At the r²SCAN level, Ga₃AlP₂SbAs [Pm, #6] (2/2 superlattice) shows a crystallographic density Dx of 4.479 g/cc, an average nearest-neighbor distance of 2.417 Å, a unit-cell edge length a of 6.933 Å, a unit-cell edge length b of 4.006 Å, a length of lattice vector c of 13.21 Å and an angle β between the conventional lattice vectors a and c of 90.16 °. According to GGA-PBEsol, LiScSeS [P3m1, #156] (2/2 superlattice) (remark: doubtful: differences from other cells or methods may come from unequal k-meshes, smearings or other settings) has a me* of 1.14 m₀. According to GGA-PBEsol, Zn₄Se₂TeS [Pm, #6] (2/2 superlattice) has a theoretical band gap of 0.7 eV. At the LDA level, Ag₂CuIn [Pmm2, #25] shows a DOS near EF (about ±0.4 eV) of 0.296 states/eV per atom. According to WC, Fe₃Ni [P4/mmm, #123] has a net magnetic moment μ of 2.1 μB per atom. According to GGA-PBEsol, LiAgF [C2/m, #12] (2/2 superlattice) has a crystallographic density Dx of 5.325 g/cc, an average nearest-neighbor distance of 2.145 Å, a unit-cell edge length a of 5.148 Å, a unit-cell edge length b of 5.189 Å, a length of lattice vector c of 6.249 Å and an angle β between the conventional lattice vectors a and c of 90.73 °. According to PBE+D3(BJ), a freestanding sheet of In₂SeS (bilayer, one layer rotated by 180°, Se directly above In) has a unit-cell edge length a of 3.939 Å, an average nearest-neighbor distance of 2.593 Å, a distance between the outermost atomic planes of 13.53 Å and a centre-to-centre interlayer spacing of 8.253 Å. At the PET-OMat-S (machine-learned potential) level, Mg₂ZnAs₂ [P4̄m2, #115] shows a modulus of rigidity (Hill average) of 34.16 GPa, an E_Hill of 86.31 GPa, a C11 of 122.5 GPa, a C12 of 26.07 GPa, a C13 of 38.00 GPa and a C33 of 98.94 GPa. At the r²SCAN+rVV10 level, TaNbCN [P321, #150] (1/1 superlattice) shows a DOS near EF (about ±0.4 eV) of 0.347 states/eV per atom. At the PBE+D3(BJ) level, ZrTiSe₄ [P3̄m1, #164] (2/2 superlattice) shows a V/N of 22 A^3/atom. Experimentally, ZrTiSe4 (P2/m) has a volume of 23.13 Å³/atom (diffraction). According to PBE+D3(BJ), a freestanding sheet of BiAsSe₂Te (bilayer, one layer rotated by 180°, Te directly above Se) (remark: doubtful) has an IP of 5.6 eV. According to GGA-PBE, CoNi₃Si₈ [C2/m, #12] has a DOS near EF (about ±0.4 eV) of 0.184 states/eV per atom. According to r²SCAN, MgVAsP [P3̄m1, #164] (4/4 superlattice) has a DOS near EF (about ±0.4 eV) of 0.277 states/eV per atom, a spin polarization P close to the Fermi level of -2.99 % and a maximum local spin moment of 1.090 μ_B. According to GGA-PBEsol, HfZrCN [C2/m] (1 + 1 superlattice) has a V/N of 12 A^3/atom. According to r²SCAN, Ta₂TiWC₂N₂ [P3m1, #156] (2/2 superlattice) has a DOS near EF (about ±0.4 eV) of 0.377 states/eV per atom. At the mBJ level, Sr₂Ca₂As₂O [I4/mmm, #139] (1/1 superlattice) shows a me* of 0.39 m₀. According to r²SCAN, Hg₄S₃Se [Amm2, #38] has a theoretical band gap of 0.0 eV. At the rVV10 level, a freestanding sheet of WSeTe (bilayer, 180° twist, Se above a hollow site) (remark: doubtful) shows an E_vac − E_CBM of 3.4 eV. At the PET-OMat-S (machine-learned potential) level, TaNbC₂ [Pmma, #51] shows a modulus of rigidity (Hill average) of 133.3 GPa, an E_Hill of 346.1 GPa, a highest Γ-point phonon frequency of the simulation cell of 708.6 cm-1, a Voigt-Reuss-Hill Poisson ratio ν_VRH of 0.298, an isotropic aggregate VP of 6.513 km s⁻¹ and a transverse sound velocity vt of the polycrystalline aggregate of 3.491 km s⁻¹. According to PBE+rVV10L, a sheet of ZrS2 (two layers, parallel, S over Zr) has an E_vac − E_CBM of 5.5 eV. According to HSE06@PBE, a freestanding sheet of CdInAlS₄ (bilayer, parallel stacking, S above subsurface S) has a theoretical band gap of 1.8 eV. According to PBE+D3(BJ), a freestanding sheet of MoSeTe (two monolayers in the same orientation, tellurium above molybdenum) has a bilayer E_bind per unit area of 0.554 J m-2. According to BLYP, KNaTaNbO₆ [R3, #146] (1/1 superlattice) (remark: doubtful) has a direction-averaged hole mass mh (harmonic mean) of 1.702 m₀. At the PET-OMat-S (machine-learned potential) level, CoNiCu2 [P4mm] shows a modulus of rigidity (Hill average) of 69.57 GPa, an E_Hill of 183.2 GPa, a C11 of 289.1 GPa, a C12 of 74.89 GPa, a C13 of 138.3 GPa and a C33 of 215.5 GPa. At the GGA-PBEsol level, 1T-CoTe₂ shows a DOS near EF (about ±0.4 eV) of 0.538 states/eV per atom. According to LDA+U, a sheet of CoO2 (two layers, turned 180°, O over O) has a net magnetic moment μ of 0.3 μB per atom. According to GGA-PBEsol, Cd₄SSe₂Te [Pmmm, #47] has a DOS near EF (about ±0.4 eV) of 0.237 states/eV per atom. According to r²SCAN+rVV10, a freestanding sheet of WSe₂ has an E_vac − E_CBM of 3.6 eV. At the HSEsol level, a freestanding sheet of WS₂ (bilayer, one layer rotated by 180°, S directly above W) shows a theoretical band gap of 1.9 eV. According to RPBE, ZnPb₄ [Ccce, #68] (remark: doubtful: it includes the strain energy of another functional's geometry) has a formation enthalpy of 0.1 eV atom⁻¹. According to GGA-PBE, SnGeSi₂O₈ [Pm, #6] (2/2 superlattice) has a direction-averaged hole mass mh (harmonic mean) of 1.440 m₀. At the GGA-PBE level, RbKNb₂O₆ [Pma2, #28] (2/2 superlattice) shows a formation enthalpy of -2.5 eV atom⁻¹.